{"compound": "tetragonal Ba2Cu3O4Cl2", "space_group": "I4/mmm, tetragonal", "method": "PBE+D3", "cell volume per atom [Å³/atom]": 19.2, "experiment": "volume 19.10 Å³/atom (diffraction)"}
{"compound": "B2S3-I", "method": "PET-OMATPES (a learned potential that was trained on r2SCAN), at its own relaxed structure and not DFT's", "cell volume per atom [Å³/atom]": 21.1, "experiment": "volume 20.04 Å³/atom (diffraction)"}
{"compound": "antifluorite Mg2Si", "method": "revTPSS", "cell volume per atom [Å³/atom]": 21.2, "experiment": "volume 21.34 Å³/atom (diffraction)"}
{"compound": "rock-salt NaCl", "space_group": "Fm-3m", "method": "B3LYP", "cell volume per atom [Å³/atom]": 23.1, "experiment": "volume 22.42 Å³/atom (295 K, diffraction)"}
{"compound": "akermanite Ca2MgSi2O7", "method": "PBE+D3", "cell volume per atom [Å³/atom]": 12.8, "experiment": "volume 12.81 Å³/atom (diffraction)"}
{"compound": "rhombohedral Na3Li(SO4)2·6H2O", "space_group": "R3c, rhombohedral", "method": "RPBE", "cell volume per atom [Å³/atom]": 10.9}
{"compound": "monoclinic Rb2Zn3(SeO3)4", "space_group": "P21/c, monoclinic", "method": "vdW-DF3-opt2", "cell volume per atom [Å³/atom]": 17.2, "experiment": "volume 17.32 Å³/atom (293 K, diffraction)"}
{"compound": "α-Bi2Te3", "method": "r2SCAN-L", "cell volume per atom [Å³/atom]": 37.1, "experiment": "volume 33.95 Å³/atom (diffraction)"}
{"compound": "C11b WSi2", "method": "r2SCAN-L", "cell volume per atom [Å³/atom]": 13.5, "experiment": "volume 13.48 Å³/atom (diffraction)"}
{"compound": "marcasite CrSb2", "method": "PBE+U", "cell volume per atom [Å³/atom]": 25.3, "experiment": "volume 22.59 Å³/atom (diffraction)"}
{"compound": "rock-salt LaSb", "space_group": "Fm-3m", "method": "DFT (PBEsol)", "cell volume per atom [Å³/atom]": 33.6, "experiment": "volume 33.93 Å³/atom (diffraction)"}
{"compound": "FeSi-type CrSi", "method": "OFR2", "cell volume per atom [Å³/atom]": 11.9, "experiment": "volume 12.33 Å³/atom (diffraction)"}
{"compound": "AgPd(IO3)3", "space_group": "P-1", "method": "revPBE", "remark": "it relaxed far from the starting structure", "cell volume per atom [Å³/atom]": 20.3, "experiment": "volume 15.61 Å³/atom (173 K, diffraction)"}
{"compound": "orthorhombic Tl2Cu2SnS4", "space_group": "Ibam, orthorhombic", "method": "r2SCAN+D3", "cell volume per atom [Å³/atom]": 22.4, "experiment": "volume 22.58 Å³/atom (175 K, diffraction)"}
{"compound": "cubic CaTiO3", "space_group": "Pm-3m", "method": "HSE06 hybrid DFT", "cell volume per atom [Å³/atom]": 11.3, "experiment": "CaTiO3 (Pnma): volume 11.17 Å³/atom (298 K, diffraction)"}
{"compound": "orthorhombic Ba3ThSe7", "space_group": "Imm2, orthorhombic", "method": "BLYP", "cell volume per atom [Å³/atom]": 34.5}
{"compound": "half-Heusler GdPdBi", "method": "r2SCAN0", "cell volume per atom [Å³/atom]": 25.1}
{"compound": "rhombohedral AlH3", "space_group": "R-3c, rhombohedral", "method": "HSE06+D3", "cell volume per atom [Å³/atom]": 7.7, "experiment": "AlH3 (Pnnm): volume 9.52 Å³/atom (293 K, diffraction)"}
{"compound": "tetragonal CeVO4", "space_group": "I41/amd, tetragonal", "method": "RPBE", "cell volume per atom [Å³/atom]": 15.3, "experiment": "volume 14.62 Å³/atom (diffraction)"}
{"compound": "Hf2InC MAX phase", "method": "r2SCAN+D3", "cell volume per atom [Å³/atom]": 17.4}
{"compound": "K2ZnSn2Se6", "space_group": "P4/ncc", "method": "BEEF-vdW", "cell volume per atom [Å³/atom]": 32.7, "experiment": "volume 29.55 Å³/atom (293 K, diffraction)"}
{"compound": "orthorhombic CuGeO3", "method": "r2SCAN0", "cell volume per atom [Å³/atom]": 12.0, "experiment": "volume 11.98 Å³/atom (diffraction)"}
{"compound": "Ti5Si3", "space_group": "P63/mcm", "method": "SCAN", "cell volume per atom [Å³/atom]": 15.3, "experiment": "volume 15.57 Å³/atom (diffraction)"}
{"compound": "tetragonal ZrGeO4", "space_group": "I41/a, tetragonal", "method": "revTPSS", "cell volume per atom [Å³/atom]": 10.6, "experiment": "volume 10.41 Å³/atom (diffraction)"}
{"compound": "hexagonal Hg3AsS4Br", "space_group": "P63mc, hexagonal", "method": "DFT (PBE)", "cell volume per atom [Å³/atom]": 28.3}
{"compound": "α-Fe", "method": "B3LYP", "cell volume per atom [Å³/atom]": 12.5, "experiment": "volume 11.76 Å³/atom (298 K, diffraction)"}
{"compound": "tetragonal LaC2", "space_group": "I4/mmm, tetragonal", "method": "PBE0", "cell volume per atom [Å³/atom]": 16.9, "experiment": "volume 16.95 Å³/atom (diffraction)"}
{"compound": "orthorhombic InI", "space_group": "Cmcm, orthorhombic", "method": "AM05", "cell volume per atom [Å³/atom]": 36.0, "experiment": "volume 37.35 Å³/atom (diffraction)"}
{"compound": "baryte (BaSO4)", "method": "r2SCAN meta-GGA", "cell volume per atom [Å³/atom]": 14.7, "experiment": "volume 14.44 Å³/atom (293 K, diffraction)"}
{"compound": "rock-salt ZrC", "method": "BEEF-vdW", "cell volume per atom [Å³/atom]": 13.1, "experiment": "volume 12.98 Å³/atom (298 K, diffraction)"}
{"compound": "rhombohedral CsGeCl3", "method": "rVV10", "cell volume per atom [Å³/atom]": 30.4}
{"compound": "orthorhombic IrSe2", "space_group": "Pnma, orthorhombic", "method": "r2SCAN+D3", "cell volume per atom [Å³/atom]": 19.5, "experiment": "volume 19.35 Å³/atom (diffraction)"}